{"compound": "Nb", "space_group": "Im-3m", "method": "DFT-LDA", "mean atomic volume [Å3/atom]": 17.0, "experiment": "volume = 17.98 Å³/atom (diffraction)"}
{"compound": "SrIr2Si2", "space_group": "I4/mmm, tetragonal", "method": "PET-OMAD-S (machine-learned potential)", "remark": "without LO-TO splitting", "highest phonon wavenumber at q = 0 (without LO–TO splitting) [1/cm]": 394}
{"compound": "C6H6BIO2", "space_group": "P-1", "system": "at 1.5 GPa", "method": "r2SCAN+D3(BJ)", "m_e* [mₑ]": 1.73}
{"compound": "HfZrVTe6", "space_group": "R3, rhombohedral", "method": "r2SCAN+D3(BJ)", "DOS within ~0.2 eV of E_F [states/eV per atom]": 0.449, "degree of spin polarisation around E_F [%]": 59.20, "maximum atom-resolved spin moment [Bohr magnetons]": 1.954}
{"compound": "ZrSe2O6", "space_group": "P-3m1, trigonal", "system": "(0001) in-plane biaxial strain of -1.5%", "method": "r2SCAN+D3(BJ)", "mean atomic volume [Å3/atom]": 15.6}
{"compound": "C3H6CrN2O6", "space_group": "P21/m", "method": "r2SCAN+rVV10", "remark": "doubtful", "harmonic mean of the directional hole effective masses [mₑ]": 5.293}
{"compound": "PtSi4", "space_group": "Ccce", "system": "at 2.5 GPa", "method": "SCAN", "DOS within ~0.2 eV of E_F [states/eV per atom]": 0.090}
{"compound": "InAl3STe5", "space_group": "Cm", "method": "r²SCAN", "m_e* [mₑ]": 0.32}
{"compound": "Sr3Ca3Ge10", "space_group": "C2", "method": "GGA-PBEsol", "E_f [eV/atom]": -0.55}
{"compound": "ordered Cd0.75Hg0.25S", "space_group": "R3m, rhombohedral", "system": "(11-20) in-plane biaxial strain of +1%", "method": "GGA-PBEsol", "E_onset (α = 10 μm⁻¹) [eV]": 2.217, "reflectance (589 nm) [%]": 23.48, "refractive index n (λ = 589 nm)": 2.811, "optical constant k at λ = 589 nm": 0.412, "refractive index n (λ = 193 nm)": 1.985, "optical constant k at λ = 193 nm": 1.558}
{"compound": "LaAuZn2Si", "space_group": "Imm2, orthorhombic", "system": "[100] axis strained uniaxially by -1.2%", "method": "r²SCAN", "longest center-to-vertex distance in the Au coordination polyhedron [Å]": 2.606, "avg. transverse strain ε_T [%]": 0.366}
{"compound": "Hf4Co2Cu", "space_group": "R-3m, rhombohedral", "system": "[0001] axis strained uniaxially by +2.4%", "method": "r²SCAN", "mean atomic volume [Å3/atom]": 17.4}
{"compound": "In2B2Al3Sb7", "space_group": "R3m, rhombohedral", "method": "GGA-PBEsol", "E_f [eV/atom]": 0.23}
{"compound": "C6H11AuCl2S3", "space_group": "P212121, orthorhombic", "system": "[001] axis strained uniaxially by -1%", "method": "DD-RSH-CAM", "calculated E_g^dir [eV]": 6.353}
{"compound": "Ba3ZnO4", "space_group": "Amm2, orthorhombic", "method": "GW (G₀W₀@r2SCAN)", "calculated band gap [eV]": 2.78}
{"compound": "ScSb3Se4Te2", "system": "sheet, uniaxial strain of +3% in the sheet plane, transverse to the shortest primitive vector", "method": "HSE", "remark": "doubtful", "ionization potential (IP) [eV]": 6.02}
{"compound": "La2NiCuGe2", "space_group": "P-6m2, hexagonal", "system": "(0001) in-plane biaxial strain of -1%", "method": "GGA-PBEsol", "DOS within ~0.2 eV of E_F [states/eV per atom]": 0.529, "strain energy [meV/atom]": 2.113, "half-trace of the in-plane stress tensor (compression negative) [GPa]": -1.821}
{"compound": "K2PbAs2", "space_group": "Ibam, orthorhombic", "method": "GGA-PBEsol", "bulk modulus B_0 [GPa]": 19}
{"compound": "As", "space_group": "R-3m, rhombohedral", "method": "MN12-SX", "m_e* [mₑ]": 0.41}
{"compound": "TiAlO3", "space_group": "Pnma, orthorhombic", "system": "(001) in-plane biaxial strain of +1.5%", "method": "r²SCAN", "longest center-to-vertex distance in the Ti coordination polyhedron [Å]": 2.277, "(001) out-of-plane strain [%]": -0.890}
{"compound": "orthorhombic KAlO2", "system": "(001) in-plane biaxial strain of +0.8%", "method": "DD-r2SCANH", "calculated E_g^dir [eV]": 8.136}
{"compound": "Pt5PdZn4", "space_group": "P4/mmm", "method": "MACE-MPA-0 (machine-learned potential)", "mean atomic volume [Å3/atom]": 14.7}
{"compound": "HfMnAu6", "space_group": "C2/m, monoclinic", "method": "DFT-LDA", "magnetic moment per atom [μ_B/atom]": 0.54}
{"compound": "Sc2CoAs", "space_group": "Amm2, orthorhombic", "method": "MACE-MPA-0 (machine-learned potential)", "E_f [eV/atom]": -0.80}
{"compound": "Pb2H3I", "space_group": "P-3m1, trigonal", "method": "revTPSS", "mean atomic volume [Å3/atom]": 19.0}
{"compound": "MgRh6Ni", "space_group": "C2/m", "method": "r²SCAN", "degree of spin polarisation around E_F [%]": -14.31, "maximum atom-resolved spin moment [Bohr magnetons]": 0.858}
{"compound": "CdZn4SeTe4", "space_group": "Cm", "system": "+3.6% shear strain between [0001] and [1-100]", "method": "GGA-PBEsol", "remark": "doubtful: it relaxed to a cell whose proportions differ from the given one's by over 8%", "m_e* [mₑ]": 0.08}
{"compound": "TiRh5", "space_group": "Cmmm", "method": "MACE-MPA-0 (machine-learned potential)", "bulk modulus B_0 [GPa]": 248}
{"compound": "Co4Ni3Cu", "space_group": "P2/m", "system": "+1% uniaxial strain along [010]", "method": "EAM (force field)", "strain energy [meV/atom]": 0.656, "uniaxial stress σ (positive in tension) [GPa]": 1.843}
{"compound": "Pt5GaAs", "space_group": "P4/mmm, tetragonal", "system": "[100], [001] shear strain component = +3%", "method": "r2SCAN-L", "DOS within ~0.2 eV of E_F [states/eV per atom]": 0.169}
{"compound": "PdAgZnAl", "space_group": "P42/mmc, tetragonal", "method": "r²SCAN", "mean atomic volume [Å3/atom]": 14.8}
{"compound": "Y3Ni2Hg3", "space_group": "P-62m, hexagonal", "method": "GGA-PBEsol", "E_f [eV/atom]": -0.53}